When MnNb3O6 (P6322) is calculated with r²SCAN, the mean atomic volume is 12.2 Å3/atom. In experiments on MnNb3O6 (Immm), the volume is 11.77 Å³/atom (298 K, diffraction).